DFT results

| compound | space group | theory | atomic volume [A^3/atom] | observed |
|---|---|---|---|---|
| hexagonal V2RuN | P63/mmc, no. 194 | r2SCAN | 11.1 | - |
| AlCrF5 | C2/c | r2SCAN+rVV10 | 11.7 | - |
| orthorhombic LuPa2Sc2Pt5 | Cmcm, no. 63 | r2SCAN | 20.6 | - |
| LaGdFe2O6 | Pmn21 | r2SCAN+U | 11.9 | - |
| monoclinic SrLaCoFeO6 | P21/m, no. 11 | r2SCAN+U | 11.4 | - |
| Cs2CaCl4 | I4/mmm | r2SCAN0 | 35.6 | - |
| YCo3Si2 | P6/mmm | PBE | 13.7 | - |
| Ti5Be2B4 | Immm | r2SCAN | 11.6 | - |
| rock-salt AgBr | Fm-3m | HSE06 | 24.8 | volume = 24.04 Å³/atom (diffraction) |
| hexagonal Hf2BeB3 | P63/mmc, no. 194 | r2SCAN | 10.5 | - |
| rhombohedral KCaCl3 | R3c, no. 161 | r2SCAN+rVV10 | 28.9 | - |
| tetragonal YRu4Sn6 | I-42m, no. 121 | r2SCAN | 21.0 | - |
| trigonal Li3Pd4In4 | P3m1, no. 156 | r2SCAN+rVV10 | 17.3 | - |
| trigonal RaSrMo2O8 | P-3m1, no. 164 | HSE06 | 20.8 | - |
| CsMnCl4 | P4/mbm | r2SCAN+U | 31.1 | - |
| orthorhombic BNI | Cmc21, no. 36 | rev-vdW-DF2 | 20.0 | - |
| tetragonal TaWTe | P4/nmm, no. 129 | r2SCAN+rVV10 | 20.6 | - |
| tetragonal TiFe2BeP | P4/nmm, no. 129 | r2SCAN+rVV10 | 11.6 | - |
| tetragonal BaCaSc2O5 | P4/mmm, no. 123 | PBE | 14.4 | - |
| Rb2TiH6 | P-6m2 | r2SCAN | 19.9 | - |
| Rb2NaFeF6 | Fm-3m | PBE | 16.1 | volume = 15.15 Å³/atom (293 K, diffraction) |
| rhombohedral ZnGaHfN3 | R3m, no. 160 | r2SCAN | 11.8 | - |
| monoclinic NbOBr2 | C2, no. 5 | vdW-DF3-opt2 | 22.7 | - |
| LiSr2ReO6 | I4/m | PBE | 12.6 | - |